Al$_3$Cu$_3$Ru (R3m, #160) / GGA-PBEsol / mean atomic volume 13.3 Å3/atom
SnY$_2$GeO$_7$ (Cm, #8) / SG4 (remark: doubtful) / harmonic average of the effective mass of holes over crystal directions 2.353 m_0
Ti$_4$N$_3$SO (Cm, #8) / r²SCAN / minimum distance from N to its nearest neighbors 2.004 Å / longest N bond length in the first coordination shell 2.200 Å
Cu3Au-type Pt$_3$V / LDA (VWN) (remark: doubtful) / mean Fermi speed 2.484 10⁵ m/s
ordered Ta$_{1.5}$Nb$_{0.5}$Mo (I4/mmm, #139), ε$_{biax}$ = -0.5% in the (001) plane / r²SCAN / density of states within about 0.4 eV of the Fermi energy 0.965 states/eV per atom / strain energy per atom 1.093 meV/atom / direction-averaged in-plane stress σ$_{ip}$ (positive for tension) -1.709 GPa
MgCu$_2$Au (I-4m2, #119) / PET-MAD-S 1.6 (machine-learned potential) / wavenumber of the lowest-lying optical phonon at the Brillouin zone centre (negative if imaginary) 100.7 cm-1
ZnPbTe$_2$ (P4/mmm, #123) / HSE / calculated bandgap 0.00 eV
Cr$_2$MgSrO$_8$ (I-4m2, #119) / CAM-B3LYP+SOC / wavenumber of the lowest-lying optical phonon at the Brillouin zone centre (negative if imaginary) -152.2 cm-1
tetrafluoromethane (Cmc2$_1$, #36) / PBE0 / calculated E$_g$ (direct) 12.49 eV
Pt$_5$Ni$_3$Si$_4$ (I-42m, #121), I-42m configuration, 58% heteroatomic pairs / r²SCAN / mass per unit volume 12.24 g cm⁻³ / mean distance to the closest neighbouring atom 2.374 Å / lattice parameter a 5.573 Å / cell parameter along the c axis 11.04 Å
MnCo2Ni (I-4m2) / DFT-LDA / c$_{12}$ 203.5 GPa / c$_{13}$ 203.8 GPa / c$_{33}$ 416.3 GPa / c$_{44}$ 198.9 GPa / max. atomic spin moment m$_s$ 1.441 Bohr magnetons / magnetocrystalline anisotropy energy (positive for an easy axis) -0.007 meV/atom
Co$_7$Mn (P-6m2, #187) / r²SCAN / magnetization M 2.00 Bohr magnetons per atom
CuCo2IO6 (R3) / CHGNet 0.3.0 (machine-learned potential) / wavenumber of the lowest-lying optical phonon at the Brillouin zone centre (negative if imaginary) 80.95 cm-1
GaRhHf (P-62m, #189) / HSE / calculated bandgap 0.00 eV
CdMn$_3$Ge$_2$ (P6/mmm, #191) / GGA-PBEsol / bulk modulus B 109 GPa
2H-CuAlO2 (P63/mmc) / HSE06+BSE / binding energy E$_{bind}$ of the lowest momentum-direct exciton 0.588 eV / spectral position of the lowest-energy bright exciton 3.582 eV / real part of the complex refractive index at 589 nm with excitonic effects 2.460
InNi$_3$ (P6$_3$/mmc, #194), external pressure of 16 GPa / DFT-LDA / magnetization M 0.06 Bohr magnetons per atom
Li$_3$Ge (Fm-3m, #225) / SevenNet-l3i5 (machine-learned potential) / mean atomic volume 15.0 Å3/atom
Mo4Ag3 (Fmmm) / EAM (force field) (remark: doubtful: it relaxed to a cell whose proportions differ from the given one's by over 8%) / bulk modulus B 166 GPa
ordered RuSi$_{0.5}$Ge$_{0.5}$ (P2$_1$, #4) / HISS / calculated bandgap 0.86 eV; vs experimental value: RuSi0.5Ge0.5 (alloy, P213): band gap 0.2 eV (electrical transport)
PICl$_6$ (P-42$_1$m, #113) / DD-RSH-CAM / calculated bandgap 5.02 eV
CrTa$_2$ (I4/mmm, #139) / GGA-PBEsol / c$_{13}$ 167.9 GPa / c$_{33}$ 330.7 GPa / c$_{44}$ 29.75 GPa / Poisson's ratio (Voigt–Reuss–Hill average) 0.403 / v$_L$ (polycrystal) 4.389 km s⁻¹ / isotropic aggregate V$_S$ 1.771 km s⁻¹
SnIn$_2$Cu$_4$ (R-3m, #166), external pressure of 3 GPa / PET-OMAD-S (machine-learned potential) / mean atomic volume 16.3 Å3/atom
Al$_6$Ag$_2$NiMo (Amm2, #38), ε_[100] = -1%, uniaxial / PET-MAD-S 1.6 (machine-learned potential) / mean atomic volume 15.0 Å3/atom